Simulation summary

crystal, symmetry, case, experiment, theory, remark, result
MgAl2SnSb4, I-4, "temperature: 600, bands: hse06, carriers: electrons, doping: 19", -, phonons at Γ and the response to a field (r2SCAN+rVV10), -, AMSET input static dielectric constant ε0 13.2; effective polar optical phonon energy 30 meV
gamma-BiB3O6, -, -, BiB3O6 (C2): volume = 11.13 Å³/atom (diffraction), DFT (r2SCAN), -, V/N 9.2 Å^3/atom
O5 Rb3 Re1, No. 4, -, -, r2SCAN0, -, electronic contribution to the dielectric constant 2.46; minimum optical phonon frequency at q = 0 28 cm-1; highest optical phonon frequency for q → 0 including the nonanalytic term 928 cm-1
Na3Nb3MoTe8, P63/mmc, -, -, "r2SCAN+rVV10 with independent particles and HSE06's gap, where absorption reaches 1 per μm", -, photon energy at which the absorption coefficient reaches 1 μm⁻¹ 1.22 eV
O3 Pb1 Se1, No. 76, -, "O3 Pb1 Se1 (monoclinic, P21/m): density = 7 g/cm³ (298 K)", DFT (r2SCAN), -, mass density 6.86 g cm⁻³; energy relative to competing phases 17 meV/atom; E_coh per atom 3.87 eV atom⁻¹
B2AsP, P-4m2, -, -, r2SCAN+rVV10, -, V/N 12.6 Å^3/atom
Ca1 O6 Sn1 W1, No. 149, -, -, hybrid DFT (HSE06), -, theoretical direct gap Eg^dir 4.28 eV
Cr4 Ga1 Li1 O8(3 1 0) surface, No. 216, -, -, r2SCAN+U, -, surface energy γ 1.58 J m⁻²
BC8 Si(2 1 1) surface, -, -, "Si (Fd-3m): surface energy = 1.24 J/m² (single crystal, solid-vapour)", DFT (r2SCAN), -, surface energy γ 1.13 J m⁻²
B-Ta2O5, C2/c, -, -, r2SCANh, without LO-TO splitting, ω_max(Γ) 974 cm-1
corundum-type In2O3, R-3c, "temperature: 900, bands: hse06, carriers: electrons, doping: 19", -, strained cells' stresses (r2SCAN), -, longitudinal elastic constant cl (input to AMSET) 268 GPa
Al1 Ga1 S3(1 0 -1) surface, No. 9, -, -, DFT (r2SCAN), -, surface energy γ 0.56 J m⁻²
ZrO(SeO3), P21/m, -, -, r2SCAN+D4, -, static εr 17.6
Ge1 Pa1 Re2, No. 225, -, -, DFT (PBEsol), -, E_form 0.23 eV atom⁻¹
Br3 Cd1 K1, No. 148, -, -, r2SCAN+rVV10, -, mass density 3.95 g cm⁻³; E_coh per atom 2.72 eV atom⁻¹
O12 Sn1 Ti1 Zr4, No. 4, -, -, DFT (r2SCAN), -, E_form -3.31 eV atom⁻¹